Calculated properties

Yb4As2O in I4/mmm, #139
functional: DFT-HSE06
cell parameter a: 4.475 Å
length of lattice vector c: 15.20 Å
ρ: 9.364 g/cm3
nearest-neighbor distance averaged over all atoms: 2.536 Å
expt.: a = 4.562, c = 15.44 Å

W3ZrS7Te in P3m1, #156, at 1 GPa
functional: r²SCAN+D3(BJ)
cell parameter a: 3.292 Å
length of lattice vector c: 24.76 Å
ρ: 7.110 g/cm3
nearest-neighbor distance averaged over all atoms: 2.470 Å
shortest center-to-vertex distance in the Zr coordination polyhedron: 2.506 Å
longest Zr–X distance (X = first-shell neighbor): 2.510 Å

Mg3CdO4 in Pmmm
functional: DFT-r2SCAN
cell parameter a: 3.057 Å
lattice constant b: 4.385 Å
length of lattice vector c: 6.207 Å
ρ: 4.976 g/cm3
nearest-neighbor distance averaged over all atoms: 2.119 Å

cubic perovskite LaCuO3
functional: DFT-r2SCAN
cell parameter a: 3.841 Å
ρ: 7.341 g/cm3
nearest-neighbor distance averaged over all atoms: 2.079 Å
shortest center-to-vertex distance in the Cu coordination polyhedron: 1.920 Å
longest Cu–X distance (X = first-shell neighbor): 1.920 Å

TiAl2 in Pmmn, #59, -0.75% biaxial strain in the (001) plane
functional: DFT-r2SCAN
cell parameter a: 3.061 Å
lattice constant b: 3.739 Å
length of lattice vector c: 8.491 Å
ρ: 3.480 g/cm3
nearest-neighbor distance averaged over all atoms: 2.793 Å
shortest center-to-vertex distance in the Ti coordination polyhedron: 2.797 Å
expt.: unstrained TiAl2 (I41/amd): density = 3.512 g/cm³ (X-ray density)

Pb3SeTe2 in I4/mmm, #139
functional: DFT-PBEsol
cell parameter a: 4.486 Å
length of lattice vector c: 18.98 Å
ρ: 8.313 g/cm3
nearest-neighbor distance averaged over all atoms: 3.108 Å

V4ZrS10 in P-3m1, #164, -3% biaxial strain in the (0001) plane
functional: r²SCAN+rVV10
cell parameter a: 3.258 Å
length of lattice vector c: 29.08 Å
ρ: 3.824 g/cm3
nearest-neighbor distance averaged over all atoms: 2.384 Å
shortest center-to-vertex distance in the S coordination polyhedron: 2.357 Å
longest S–X distance (X = first-shell neighbor): 2.493 Å

Cu4SnSiS6 in Cm, #8
functional: DFT-r2SCAN
cell parameter a: 6.495 Å
lattice constant b: 11.23 Å
length of lattice vector c: 6.496 Å
ρ: 4.389 g/cm3
nearest-neighbor distance averaged over all atoms: 2.228 Å
angle β between the conventional lattice vectors a and c: 108.6 °

AgAlSe2O8 in C2/m, at 2 GPa
functional: DFT-HSE06
cell parameter a: 8.067 Å
lattice constant b: 5.296 Å
length of lattice vector c: 7.213 Å
ρ: 4.540 g/cm3
nearest-neighbor distance averaged over all atoms: 1.718 Å
shortest center-to-vertex distance in the Ag coordination polyhedron: 2.468 Å

C5H6N2O4 in P-1, #2, +3% biaxial strain in the (010) plane
functional: HSE06+D3
cell parameter a: 3.760 Å
lattice constant b: 9.688 Å
length of lattice vector c: 10.49 Å
ρ: 1.569 g/cm3
nearest-neighbor distance averaged over all atoms: 1.105 Å
shortest center-to-vertex distance in the O coordination polyhedron: 0.989 Å

Ga3Al2AsNP3 in C222_1, #20, +1.5% biaxial strain in the (001) plane
functional: DFT-r2SCAN
cell parameter a: 5.393 Å
lattice constant b: 26.49 Å
length of lattice vector c: 5.237 Å
ρ: 3.950 g/cm3
nearest-neighbor distance averaged over all atoms: 2.181 Å
shortest center-to-vertex distance in the As coordination polyhedron: 2.454 Å

TaVSi2As2 in P4mm, #99, +2.4% biaxial strain in the (110) plane
functional: DFT-r2SCAN
cell parameter a: 3.474 Å
length of lattice vector c: 7.853 Å
ρ: 7.676 g/cm3
nearest-neighbor distance averaged over all atoms: 2.556 Å
shortest center-to-vertex distance in the V coordination polyhedron: 2.578 Å
longest V–X distance (X = first-shell neighbor): 2.794 Å

HfTiCr4 in Pmma, #51, -4.5% uniaxial strain along [100]
functional: DFT-r2SCAN
cell parameter a: 4.692 Å
lattice constant b: 4.964 Å
length of lattice vector c: 7.084 Å
ρ: 8.744 g/cm3
nearest-neighbor distance averaged over all atoms: 2.527 Å
shortest center-to-vertex distance in the Hf coordination polyhedron: 2.809 Å

YPt2Sn in P6_3/mmc, #194, -3% uniaxial strain along [1-100]
functional: DFT-r2SCAN
cell parameter a: 4.443 Å
length of lattice vector c: 9.180 Å
ρ: 12.38 g/cm3
nearest-neighbor distance averaged over all atoms: 2.753 Å
shortest center-to-vertex distance in the Y coordination polyhedron: 2.940 Å
longest Y–X distance (X = first-shell neighbor): 3.120 Å

Hf2Zr2S7Se in P3m1, #156
functional: HSE06+D3
cell parameter a: 3.652 Å
length of lattice vector c: 24.24 Å
ρ: 4.999 g/cm3
nearest-neighbor distance averaged over all atoms: 2.555 Å
shortest center-to-vertex distance in the Zr coordination polyhedron: 2.540 Å
longest Zr–X distance (X = first-shell neighbor): 2.671 Å

LaF2I in R-3m, #166
functional: r²SCAN+D3(BJ)
cell parameter a: 4.208 Å
length of lattice vector c: 34.54 Å
ρ: 5.715 g/cm3
nearest-neighbor distance averaged over all atoms: 2.650 Å
shortest center-to-vertex distance in the La coordination polyhedron: 2.415 Å
longest La–X distance (X = first-shell neighbor): 2.667 Å

chalcopyrite zinc tin phosphide, +1% biaxial strain in the (001) plane
functional: DFT-HSE06
cell parameter a: 5.722 Å
length of lattice vector c: 11.23 Å
ρ: 4.444 g/cm3
nearest-neighbor distance averaged over all atoms: 2.436 Å
shortest center-to-vertex distance in the Sn coordination polyhedron: 2.518 Å
longest Sn–X distance (X = first-shell neighbor): 2.518 Å
expt.: unstrained ZnSnP2 (I-42d): a = 5.658, c = 11.29 Å (powder XRD); unstrained ZnSnP2 (chalcopyrite, I-42d): density = 4.53 g/cm³ (from lattice constants)

InGaAl4Sb4P2 in Cm, #8
functional: DFT-r2SCAN
cell parameter a: 22.07 Å
lattice constant b: 4.235 Å
length of lattice vector c: 7.366 Å
ρ: 4.305 g/cm3
nearest-neighbor distance averaged over all atoms: 2.522 Å
angle β between the conventional lattice vectors a and c: 109.5 °

HfTiSe2Te2 in P-3m1
functional: rev-vdW-DF2
cell parameter a: 3.720 Å
length of lattice vector c: 12.63 Å
ρ: 7.016 g/cm3
nearest-neighbor distance averaged over all atoms: 2.727 Å

Ba3NiO4 in R-3c, +1% biaxial strain in the (0001) plane
functional: DFT-PBEsol
cell parameter a: 7.816 Å
length of lattice vector c: 16.34 Å
ρ: 6.161 g/cm3
nearest-neighbor distance averaged over all atoms: 2.268 Å
shortest center-to-vertex distance in the O coordination polyhedron: 1.817 Å
longest O–X distance (X = first-shell neighbor): 2.719 Å

HfZr3O8 in R-3m, #166
functional: DFT-r2SCAN
cell parameter a: 3.593 Å
length of lattice vector c: 35.21 Å
ρ: 7.342 g/cm3
nearest-neighbor distance averaged over all atoms: 2.196 Å

LaCoGe3 in I4mm, #107, +2% biaxial strain in the (001) plane
functional: DFT-r2SCAN
cell parameter a: 4.425 Å
length of lattice vector c: 9.706 Å
ρ: 7.264 g/cm3
nearest-neighbor distance averaged over all atoms: 2.509 Å
shortest center-to-vertex distance in the Co coordination polyhedron: 2.292 Å
longest Co–X distance (X = first-shell neighbor): 2.381 Å
expt.: unstrained LaCoGe3 (I4mm): a = 4.35, c = 9.868 Å (diffraction)

S (sulfur) in P4_2/mnm, #136, at 4 GPa
functional: r²SCAN+D3(BJ)
cell parameter a: 5.256 Å
length of lattice vector c: 2.897 Å
ρ: 2.661 g/cm3
nearest-neighbor distance averaged over all atoms: 1.872 Å
closest interatomic contact involving sulfur: 1.872 Å
expt.: S (phase not stated) at ambient pressure: density = 2 g/cm³ (293 K, roll sulfur)

P4SeO7 in P-1, #2, at 6 GPa
functional: rev-vdW-DF2
cell parameter a: 6.128 Å
lattice constant b: 6.792 Å
length of lattice vector c: 7.603 Å
ρ: 3.437 g/cm3
nearest-neighbor distance averaged over all atoms: 1.621 Å
shortest center-to-vertex distance in the O coordination polyhedron: 1.464 Å

anticotunnite magnesium silicide, at 8 GPa
functional: DFT-r2SCAN
cell parameter a: 6.692 Å
lattice constant b: 4.046 Å
length of lattice vector c: 7.746 Å
ρ: 2.429 g/cm3
nearest-neighbor distance averaged over all atoms: 2.602 Å
shortest center-to-vertex distance in the Si coordination polyhedron: 2.544 Å
expt.: Mg2Si (antifluorite, Fm-3m) at ambient pressure: density = 2 g/cm³

RhCu2Al4 in Cmmm, #65
functional: DFT-r2SCAN
cell parameter a: 6.078 Å
lattice constant b: 8.093 Å
length of lattice vector c: 4.051 Å
ρ: 5.631 g/cm3
nearest-neighbor distance averaged over all atoms: 2.527 Å

Ta2Sn3S6Se4 in P3m1, #156, at 1.5 GPa
functional: r²SCAN+rVV10
cell parameter a: 3.588 Å
length of lattice vector c: 29.45 Å
ρ: 6.200 g/cm3
nearest-neighbor distance averaged over all atoms: 2.559 Å
shortest center-to-vertex distance in the Sn coordination polyhedron: 2.548 Å
longest Sn–X distance (X = first-shell neighbor): 2.646 Å

Cr2B in Fddd, +3% uniaxial strain along [100]
functional: DFT-r2SCAN
cell parameter a: 4.315 Å
lattice constant b: 7.237 Å
length of lattice vector c: 14.44 Å
ρ: 6.765 g/cm3
nearest-neighbor distance averaged over all atoms: 2.156 Å
shortest center-to-vertex distance in the B coordination polyhedron: 2.107 Å
expt.: Cr2B (Fddd): a = 4.261, b = 7.402, c = 14.704 Å (powder, X-ray diffraction, on the paper's own axes); unstrained Cr2B (orthorhombic, Fddd): density = 6.58 g/cm³

NpNi2Ge2 in P4/mmm, #123
functional: DFT-PBEsol
cell parameter a: 3.971 Å
length of lattice vector c: 9.709 Å
ρ: 10.84 g/cm3
nearest-neighbor distance averaged over all atoms: 2.469 Å
shortest center-to-vertex distance in the Ni coordination polyhedron: 2.318 Å
longest Ni–X distance (X = first-shell neighbor): 2.332 Å

Y6RuO12 in R-3, #148
functional: DFT-r2SCAN
cell parameter a: 9.737 Å
length of lattice vector c: 9.323 Å
ρ: 5.378 g/cm3
nearest-neighbor distance averaged over all atoms: 2.095 Å

Mn3AlB4 in Pmmm, #47, +1% biaxial strain in the (001) plane
functional: DFT-PBEsol
cell parameter a: 2.823 Å
lattice constant b: 2.946 Å
length of lattice vector c: 8.052 Å
ρ: 5.828 g/cm3
nearest-neighbor distance averaged over all atoms: 1.953 Å
shortest center-to-vertex distance in the B coordination polyhedron: 1.725 Å

α-CV2, +2% uniaxial strain along [100]
functional: DFT-r2SCAN
cell parameter a: 4.605 Å
lattice constant b: 5.692 Å
length of lattice vector c: 5.002 Å
ρ: 5.770 g/cm3
nearest-neighbor distance averaged over all atoms: 2.007 Å
shortest center-to-vertex distance in the V coordination polyhedron: 2.007 Å
expt.: CV2 (Pbcn): a = 4.57, b = 5.742, c = 5.026 Å (diffraction, on the paper's own axes); unstrained CV2 (Fe2N type, P63/mmc): density = 5750 kg/m³